Simulation summary

Sc2NS in P63/mmc, no. 194 was studied in DFT-r2SCAN, where its theoretical density equals 3.92 g/cm^3, its energy relative to competing phases equals 34 meV atom⁻¹ and its N(EF) equals 0.42 per eV per atom.
ordered MgTe0.75S0.25 in Pmm2, no. 25 was studied in DFT-r2SCAN, where its theoretical density equals 3.47 g/cm^3, its energy relative to competing phases equals 39 meV atom⁻¹ and its cohesive energy per atom equals 3.25 eV atom⁻¹.
Within DFT-r2SCAN, Mn9Fe4Ga11 in Cmmm, no. 65 (remark: the magnetic order is undecided) is found to have a total magnetic moment per atom of 0.15 μB/atom.
Ca3GaAs3 in Pnma was studied in HSE06, with r2SCAN's spin-orbit correction, where its theoretical cell absorber Eg equals 0.94 eV.
Within DFT-r2SCAN, ZrNbC2 in R-3m, no. 166 is found to have a Fermi-level density of states normalized to its average on the fuller side of 0.93 and an average density of states on the fuller side of 0.33 per eV per atom.
hexagonal Li3P was studied in AFQMC on cohesion (against r2SCAN), where its AFQMC correction to the cohesive energy equals 0.09 eV atom⁻¹.
TlSe-type In0.5Ga0.5Se was studied in r2SCAN+rVV10, where its theoretical density equals 5.61 g/cm^3, its energy relative to competing phases equals 86 meV atom⁻¹ and its cohesive energy per atom equals 3.34 eV atom⁻¹.
double perovskite La2MgTiO6 (pH: 7) was studied in a Pourbaix diagram (r2SCAN, with tabulated energies of ions and oxides), where its ΔG_pbx (pH 7, 1.23 V) equals 0.16 eV atom⁻¹, its proportion of atoms other than O and H forming aqueous or gaseous species at 1.23 V and pH 7 equals 75 % and its volume ratio of oxygen-containing solid products to the parent phase at pH 7 and 1.23 V equals 0.3.
NbNiAs in Pnma, no. 62 was studied in DFT-r2SCAN, where its theoretical density equals 8.87 g/cm^3, its energy relative to competing phases equals -17 meV atom⁻¹, its cohesive energy per atom equals 5.24 eV atom⁻¹ and its N(EF) equals 0.15 per eV per atom.
B20 RuGe in P213 was studied in DFT-r2SCAN, where its modulus of rigidity (G) equals 90 GPa and its E-modulus equals 232 GPa.
Within DFT-HSE06, Cu2InAlS4 in I-4, no. 82 is found to have a total magnetic moment per atom of 0.00 μB/atom.
Ni2Rh7 in P-31m was studied in DFT-r2SCAN, where its V/N equals 13.2 Å^3/atom.
Within DFT-r2SCAN, ScNi4Cu in F-43m (remark: the magnetic order is undecided) is found to have a total magnetic moment per atom of 0.15 μB/atom.
The (1-12) surface of Y4Al4O11 in P1 was studied in DFT-r2SCAN, where its surface energy equals 1.53 J m⁻².
Sm4AlS2 in Cmcm was studied in r2SCAN+rVV10, where its V/N equals 26.1 Å^3/atom.
Within DFT-r2SCAN, Zr3TiO in Pm-3m is found to have a formation energy from the elements of -1.16 eV atom⁻¹.
Within r2SCAN+U, Mn2VSbO6 in Pnma, no. 62 is found to have a total magnetic moment per atom of 0.00 μB/atom.
Sc5CS4 in C2/m, no. 12 was studied in DFT-r2SCAN, where its theoretical density equals 3.61 g/cm^3, its energy relative to competing phases equals 0 meV atom⁻¹, its cohesive energy per atom equals 5.88 eV atom⁻¹ and its N(EF) equals 0.35 per eV per atom.
Within DFT-r2SCAN, Ni6Si2B in P-62m is found to have a K0 of 235 GPa.
BaCd2(PO4)2 in R-3, no. 148 was studied in AFQMC on cohesion (with the RPA's size correction), where its AFQMC cohesive energy equals 4.95 eV atom⁻¹ and its ratio of the correlation contribution to the total cohesive energy equals 38 %.
Within DFT-r2SCAN, La4In in I4/m is found to have a total magnetic moment per atom of 0.00 μB/atom.
Ag2HgSiSeS3 in Cm was studied in DFT-HSE06, where its bulk modulus calculated with the HSE06 hybrid functional equals 55 GPa, its HSE06 shear modulus G equals 18 GPa and its HSE06 Young's modulus equals 49.4 GPa.
Within DFT-r2SCAN, NaGaH3 in P21/c, no. 14 is found to have a formation energy from the elements of -0.18 eV atom⁻¹.
Within DFT-r2SCAN, Mg3MnTe4 in I-42m (plane: (0 0 1), along: 1 0 0) is found to have a theoretical shear strength of the (001) planes in the a direction of 4.73 GPa and a shear strain corresponding to the ideal shear strength of 25 %.
Fe10AlB3(3 1 1) surface in Fm-3m, no. 225 was studied in DFT-r2SCAN, where its surface energy equals 2.51 J m⁻².
LiCaMgSiN3 in C2/m, no. 12 was studied in diffusion Monte Carlo on cohesion (with LDA's fixed nodes, against r2SCAN), where its DMC correction to the cohesive energy equals -0.05 eV atom⁻¹.
Within DFT-r2SCAN, TiMnPt2 in P4/mmm is found to have a V/N of 14.8 Å^3/atom.
Within DFT-r2SCAN, ZnAlON in Pmc21, no. 26 is found to have a formation energy from the elements of -1.70 eV atom⁻¹.
Within DFT-r2SCAN, Fe2Ni3 in I4/mmm, no. 139 is found to have a V/N of 11.0 Å^3/atom.
Within AFQMC on cohesion (with the RPA's size correction), Cu2B2Se3S in C2, no. 5 is found to have an AFQMC cohesive energy of 4.08 eV atom⁻¹ and a ratio of the correlation contribution to the total cohesive energy of 46 %.
Within DFT-r2SCAN, B2 TiCo is found to have a V/N of 13.3 Å^3/atom.
Within DFT-r2SCAN, Sc4NiAu3 in P4/mmm, no. 123 is found to have a formation energy from the elements of -0.75 eV atom⁻¹.